DFT results

1. scheelite-type potassium tetraoxotechnetate(VII): PBE volume 18.3 Å³/atom; vs experimental value: volume 16.99 Å³/atom (diffraction)